First-principles data

At the HSE06 level, the (100) surface of KH2NiPO5 in Pmn21 (5.5 Å film) shows an extent of the slab's atomic coordinates along the surface normal of 4.719 Å and a minimum atomic pair distance r_min of 0.973 Å.
According to HSE06, AuHfHgLi3 in P3m1, No. 156 has an average DOS within approximately ±0.4 eV of the Fermi level of 0.440 states/eV per atom.
At the PBEsol level, LaNO2Sc2 in P-3m1, No. 164 shows a heat of formation of -2.73 eV per atom.
According to r2SCAN, AlN5Sc2Y2 in C2/m, No. 12 has an orientationally averaged effective hole mass (harmonic average) of 0.419 m₀.
According to r2SCAN+rVV10, the (0 0 1) face of Cu2HfS2Se in C2/m, No. 12 (t_film = 13.3 Å) has an electron affinity (EA) of 3.75 eV.
At the r2SCAN level, the (11-20) face of BrKO3 in R3m, No. 160 (t_film = 11.9 Å) shows a valence band maximum below the vacuum level of 6.81 eV.
According to r2SCAN, the neutral Al vacancy (site 1 of 2) in AlN2W in P3m1, No. 156 (cell size N_atoms = 32) has a mean radial displacement of the defect's first coordination shell (positive outward) of 0.136 Å and a max. displacement of host atoms of 0.175 Å.
At the r2SCAN level, Ni incorporated on the Au sublattice in AuRh3Zn4 in Pmmm, No. 47 (substitution level 1/4) shows an average DOS within approximately ±0.4 eV of the Fermi level of 0.370 states/eV per atom.
Experimentally, CdSe0.8Te0.2 (alloy, P63mc) has a band gap of 1.56 eV (film, optical absorption). According to LDA, the (100) surface of Cd5Se4Te in I-4 (19.5 Å film) has a calculated energy gap of 0.44 eV.
According to r2SCAN, Ag incorporated on the Pt sublattice (next to 1 Mg and 11 Pt) in MgPt8 in I4/mmm, No. 139 (substitution level 1/24) has an average DOS within approximately ±0.4 eV of the Fermi level of 0.930 states/eV per atom.
According to HSEsol, FeGeOSe in Pca21, No. 29 (remark: not the ground state) has a calculated energy gap of 1.35 eV.
According to vdW-DF-cx, SSc8Se6Te5 in Pm, No. 6 (remark: doubtful: it includes the strain energy of another functional's geometry) has an E_mix (ref. Sc4Se3Te3 and Sc4Se3S3, both R-3m) of 5.849 meV atom⁻¹.